Computed values

At the DFT (PBEsol) level, antifluorite K2Se (Fm-3m) shows an electron effective mass of 0.32 m_e.
In the lab, unstrained AgInO2 (R-3m) shows a volume of 14.63 Å³/atom (diffraction). At the DFT (PBEsol) level, delafossite silver indium oxide (+2.4% biaxial strain in the (0001) plane) shows a volume of 15.2 Å³/atom.
In the lab, MgB2 (P6/mmm) shows a band gap of 0 eV (a metal, no gap). According to vdW-DF-cx, hexagonal magnesium diboride has a theoretical band gap of 0.00 eV.
In experiments on GaP (F-43m) at ambient pressure, the hole mass is 0.6 m_e (single value). At the PW91 level, zinc-blende GaP (F-43m) (at 0.5 GPa) shows a hole mass (harmonic mean over directions) of 0.207 m_e.
According to r2SCAN meta-GGA, SnCuAg (F4̄3m, No. 216) (on the lattice of AgCuAl) has an electron-phonon coupling constant λ of 0.279 and an electrons' mean free path at 300 K of 20.57 nm.
According to r2SCAN meta-GGA, VMoC₂ (P3̄m1, No. 164) has a density of states within about 0.2 eV of the Fermi level of 0.757 states/eV per atom and a mean Fermi velocity of 3.018 10⁵ m/s.
At the DFT (PBEsol) level, hexagonal trilithium antimonide shows a hole mass (harmonic mean over directions) of 0.439 m_e, a shear modulus (Hill average) of 25.06 GPa, a Young's modulus (Hill average) of 58.75 GPa, an elastic constant C11 of 76.97 GPa and an elastic constant C12 of 16.13 GPa.
At the PET-OMat-S (machine-learned potential) level, BGaP₂ (R3m, No. 160) shows a volume of 16.1 Å³/atom.
As measured, PtS (P42/mmc) has an optical gap of 0.8 eV (300 K, direct). According to HSE06 hybrid DFT, cooperite (platinous sulfide) has a theoretical smallest direct gap of 1.837 eV.
At the DFT (PBEsol) level, tetragonal lead(II) titanate (at 5 GPa) shows a theoretical band gap of 1.58 eV.
When Sn (I41/amd) is measured, the bulk modulus is 58.2 GPa (cast). According to r2SCAN meta-GGA, white tin (elemental tin) has a bulk modulus of 56 GPa.
According to DFT (PBEsol), Heusler AlCu₂Zr (Fm3̄m, No. 225) (remark: without LO-TO splitting) has a highest zone-center phonon of 264 cm-1.
According to r2SCAN meta-GGA, Na3VSe4 (I-43m) has a formation energy of -1.09 eV/atom.
According to PET-OMAD-S (machine-learned potential), calcium subnitride (R3̄m, No. 166) (+0.75% biaxial strain in the (0001) plane) (remark: without LO-TO splitting) has a highest zone-center phonon of 396 cm-1.
At the DFT (PBEsol) level, Si₄GeC₃ (P4̄3m, No. 215) (remark: doubtful) shows a density of states within about 0.4 eV of the Fermi level of 0.120 states/eV per atom.
At the DFT (PBEsol) level, InB3P4 (I-42m) (remark: without LO-TO splitting) shows a highest zone-center phonon of 724 cm-1.
According to DFT (PBEsol), KInS2 (R-3m) has a shear modulus (Hill average) of 25.78 GPa, a Young's modulus (Hill average) of 65.70 GPa, an elastic constant C11 of 88.01 GPa, an elastic constant C12 of 36.69 GPa and an elastic constant C13 of 27.32 GPa.
According to PET-MAD-S 1.6 (machine-learned potential), marcasite-type ruthenium diarsenide (Pnnm, No. 58) (+1% biaxial strain in the (001) plane) has an energy relative to the unstrained cell of 3.951 meV/atom and a mean in-plane stress, positive in tension of 3.653 GPa.
According to LDA (VWN), B2 TiRu (Pm-3m) (at 9 GPa) has a density of states within about 0.2 eV of the Fermi level of 0.273 states/eV per atom and a mean Fermi velocity of 6.986 10⁵ m/s.
According to r2SCAN meta-GGA, TiWC (R3m) has a volume of 12.6 Å³/atom.
At the DFT (PBEsol) level, Ga₂Li₃ (R3̄m, No. 166) shows a theoretical band gap of 0.00 eV.
According to PW91, WV₂CN₂ (P3m1, No. 156) has a density of states within about 0.2 eV of the Fermi level of 0.248 states/eV per atom.
At the DFT (PBE) level, Ti₂CN (P4/mmm, No. 123) shows a density of states within about 0.4 eV of the Fermi level of 0.315 states/eV per atom and an energy of mixing from TiC and TiN in the Fm-3m structure of -38.15 meV/atom.
As measured, BP (zinc blende, F-43m) has a highest zone-centre phonon of 794 cm⁻¹ (300 K, Raman scattering). According to DFT (PBEsol), wurtzite boron monophosphide (remark: without LO-TO splitting) has a highest zone-center phonon of 808 cm-1.